| Formula | Symmetry | Case | Functional | Remark | Top optical phonon [cm-1] | measured |
|---|---|---|---|---|---|---|
| hexagonal cadmium selenide | - | - | DFT (PBE) | without LO-TO splitting | 175 | - |
| ordered Hf0.5Ti0.5N | P4/mmm | +3% (001) biaxial strain | DFT (PBEsol) | without LO-TO splitting | 597 | - |
| ordered Mg0.5Zn0.5Se | P3m1 | +0.75% [0001] uniaxial strain | DFT (PBEsol) | without LO-TO splitting | 290 | - |
| ordered Ga0.5Al0.5P | P3m1 | P = 2 GPa | SevenNet-l3i5+D3(BJ) (machine-learned potential) | without LO-TO splitting | 433 | - |
| W2MoTiSi5 | Cm | - | PET-MAD-S 1.6 (machine-learned potential) | without LO-TO splitting | 415 | - |
| Ag5CuGaSn | Pmm2 | - | PET-OMat-S (machine-learned potential) | without LO-TO splitting | 159 | - |
| CdSeO4 (cadmium selenate) | Cmcm | - | DFT (r2SCAN) | without LO-TO splitting | 933 | - |
| gray tin (tin) | - | - | DFT (PBE) | without LO-TO splitting | 176 | Sn (diamond cubic (alpha-Sn), Fd-3m): highest zone-centre phonon = 198 cm⁻¹ (film, 300 K, Raman spectroscopy) |
| Ge5S2SeTe2 | I4mm | - | MACE-MPA-0 (machine-learned potential) | without LO-TO splitting | 257 | - |
| ScPb2PS6 | Fm-3m | - | PET-OMAD-S (machine-learned potential) | without LO-TO splitting | 409 | - |
| Sr2SnTiO6 | Pmm2 | - | DFT (PBE) | without LO-TO splitting | 730 | - |
| PbCuH4 | P4/mmm | - | MACE-MPA-0 (machine-learned potential) | doubtful: it relaxed to a cell whose proportions differ from the given one's by over 8%; without LO-TO splitting | 1948 | - |
| rock-salt TiN | Fm-3m | +1.8% shear strain between [110] and [001] | MEAM (force field) | without LO-TO splitting | 477 | - |
| WS2 (tungsten disulfide) | P63/mmc | in the unit cell of WSe2 | rev-vdW-DF2 | without LO-TO splitting | 404 | WS2 (P63/mmc): highest zone-centre phonon = 438 cm⁻¹ (at 300 K, by infrared reflectance, on a pressed pellet) |
| ordered PbS0.25Se0.75 | Pmm2 | - | rev-vdW-DF2 | without LO-TO splitting | 172 | - |
| PbHgSeTe | Pmm2 | - | PBEsol+D3(BJ) | without LO-TO splitting | 163 | - |
| Zr2PtAg | P4/mmm | - | EAM (force field) | doubtful: it relaxed to a cell whose proportions differ from the given one's by over 8%; without LO-TO splitting | 178 | - |
| MgFePd | Imma | - | PET-OMat-S (machine-learned potential) | without LO-TO splitting | 303 | - |
| LaBiAl2O6 | R32 | - | MACE-MPA-0 (machine-learned potential) | without LO-TO splitting | 706 | - |
| rock-salt lead sulfide | - | -0.5% (001) biaxial strain | DFT-LDA | without LO-TO splitting | 70 | unstrained PbS (Fm-3m): highest zone-centre phonon = 65 cm⁻¹ (at 300 K) |
| α-titanium | - | - | DFT (r2SCAN) | without LO-TO splitting | 170 | - |
| InN (indium nitride) | - | -1.2% (11-20) biaxial strain | MACE-MPA-0 (machine-learned potential) | without LO-TO splitting | 557 | InN (F-43m): highest zone-centre phonon = 457 cm⁻¹ (film, Raman scattering) |
| Pt7Au | Fm-3m | - | PET-OMAD-S (machine-learned potential) | without LO-TO splitting | 198 | - |
| WAl3 | I4/mmm | - | DFT (PBEsol) | without LO-TO splitting | 374 | - |
| SbGaPAs | Pmm2 | - | PET-OMat-S (machine-learned potential) | without LO-TO splitting | 290 | - |
| ordered Sc0.8Al0.2N | I4/mmm | - | DFT (r2SCAN) | without LO-TO splitting | 792 | - |
| ε-iron | - | uniaxial [11-20] strain of +3%, laterally clamped | PET-OMAD-S (machine-learned potential) | without LO-TO splitting | 291 | - |
| KLiTe | P4/nmm | +1% biaxial strain in the (001) plane | DFT (PBEsol) | without LO-TO splitting | 343 | - |
| SnO2 | P3221 | - | DFT (r2SCAN) | without LO-TO splitting | 795 | SnO2 (rutile, P42/mnm): highest zone-centre phonon = 782 cm⁻¹ (single crystal, B2g) |
| Al2RuFeO6 | C2/m | - | MACE-MPA-0 (machine-learned potential) | without LO-TO splitting | 740 | - |
| CaF2-type cobalt disilicide | - | under biaxial strain of +2.4% in the (001) plane, other dimensions fixed | DFT (r2SCAN) | without LO-TO splitting | 323 | - |
| Co2NiSi6 | I4/mmm | +2% [100] uniaxial strain | DFT (PBE) | without LO-TO splitting | 404 | - |